DFT results

Q: What does MACE-MPA-0 (machine-learned potential) give for TiBi2Sb (Cmc21, #36)?
A: The volume per atom is 25.3 Å3/atom.

Q: What does rev-vdW-DF2 give for Hf2SnS4Se2 (P-3m1)?
A: The volume per atom is 23.5 Å3/atom.

Q: What does HSE06 give for Ti6Co5Ir (Immm, #71)?
A: The volume per atom is 13.9 Å3/atom.

Task: estimate the r2SCAN+D3(BJ) result for As2SO2 (P1, #1) (P1 ordered phase, 67% dissimilar pairs).
Answer: volume per atom 20.0 Å3/atom

Q: What does PBEsol give for TiSiC2 (R3m, #160) (R3m ordered phase, 38% dissimilar pairs)?
A: The volume per atom is 11.6 Å3/atom.

Q: What does SevenNet-0 (machine-learned potential) give for RuIr3 (Pm-3m)?
A: The volume per atom is 14.4 Å3/atom.

Q: What does PBEsol give for ZnMoO3 (R3c, #161)?
A: The volume per atom is 10.6 Å3/atom.

Q: What does GFN1-xTB (tight binding) give for Si5CSn4 (R3m)?
A: The volume per atom is 22.9 Å3/atom.

Task: estimate the MS1 result for CeCu2Pb2 (I4/mmm).
Answer: volume per atom 22.6 Å3/atom

Task: estimate the r2SCAN result for Mn2Co5Si (Pbam, #55) (remark: doubtful: the cells may differ in a second way, such as a distortion that only some of them made, so their differences needn't come from the stated change).
Answer: volume per atom 11.3 Å3/atom

Task: estimate the PET-OMat-S (machine-learned potential) result for NbRu4Ge3 (I4/mmm, #139).
Answer: volume per atom 14.6 Å3/atom

Q: What does MACE-MPA-0 (machine-learned potential) give for bcc Fe (Im-3m) (+1% biaxial strain in the (110) plane)?
A: The volume per atom is 12.1 Å3/atom.
Experiment gives unstrained Fe (Im-3m) a volume of 11.84 Å³/atom (diffraction).

Task: estimate the PBEsol result for Co3Al2 (P4/mmm, #123) (+1% (001) biaxial strain).
Answer: volume per atom 11.2 Å3/atom

Task: estimate the HSE06+D3 result for xenon (Im-3m, #229) (under 4 GPa).
Answer: volume per atom 43.6 Å3/atom

Task: estimate the PBEsol result for lithium metaniobate (P4mm, #99).
Answer: volume per atom 12.4 Å3/atom
As measured, LiNbO3 (R3c) has a volume of 10.63 Å³/atom (293 K, diffraction).

Task: estimate the PBEsol result for PbVF6 (R-3).
Answer: volume per atom 16.4 Å3/atom